monoclinic Si4GeC3 [Pm, monoclinic] | DFT-LDA (remark: doubtful: it includes the strain energy of another functional's geometry) | ΔH_mix relative to SiGe (Ama2) and SiC (Ama2): -220.0 meV per atom
ScInN2 [R-3m], (11-20) surface, 4.9 Å film | GGA-PBE | electron work function: 3.96 eV
monoclinic Ga2Al2GeO8 [C2/m, monoclinic], Cd_{Ga}, 1 in 4 | GGA-PBEsol (remark: doubtful: a missing or small moment may come from starting with too little spin, or none) | calculated maximum gap around the Fermi energy: 2.273 eV
GaAlO3, (0001)-cut slab, about 9 Å thick | r²SCAN | IP: 6.88 eV
δ-TiH2 [Fm-3m], (111) surface, 10.2 Å film | DFT-LDA (remark: doubtful: it includes the strain energy of another functional's geometry) | γ_surf: 1.86 J/m^2
trigonal SnSi2Ge3 [P3m1, trigonal], neutral Ge_{Sn}, 24-atom cell | GGA-PBEsol | average outward displacement of the defect's nearest neighbors: -0.117 angstrom | maximum host-atom displacement Δr_max: 0.140 angstrom
orthorhombic Si3Ge5 [Pmm2, orthorhombic], neutral V_{Si} (next to 3 Ge and 1 Si), under +0.75% of biaxial strain in the (100) plane ({110} on the underlying cubic axes), 32-atom cell, Ge-rich | optB88-vdW (remark: doubtful: it includes the strain energy of another functional's geometry) | ΔE_f: 2.53 eV
rhombohedral HfSiC2 [R3m, rhombohedral], under +2.25% of biaxial strain in the (0001) plane (on the ordered crystal's own axes) | r²SCAN | calculated maximum gap around the Fermi energy: 1.663 eV | calculated energy gap between occupied and unoccupied states: 1.663 eV
trigonal MoSiC2 [P3m1, trigonal], neutral V_{Mo} (site 2 of 2), 32-atom cell, from the pure elements | GGA-PBE (remark: doubtful: it includes the strain energy of another functional's geometry) | ΔE_f: 3.35 eV
alpha-NbPd3 | PET-MAD-S 1.6 (machine-learned potential) | volume per atom: 15.3 Å^3/atom [experimental value: volume 15.01 Å³/atom (diffraction)]
tetragonal PtPdSi(100) surface [I-4m2, tetragonal], 10.2 Å film | GGA-PBE | avg. NN distance r_NN: 2.442 angstrom | height difference between the highest and lowest nuclei in the film: 8.143 angstrom | smallest interatomic separation: 2.414 angstrom
trigonal In2GaAs3(11-20) surface [P3m1, trigonal], 4.2 Å film | HSEsol | calculated minimum vertical band gap: 2.358 eV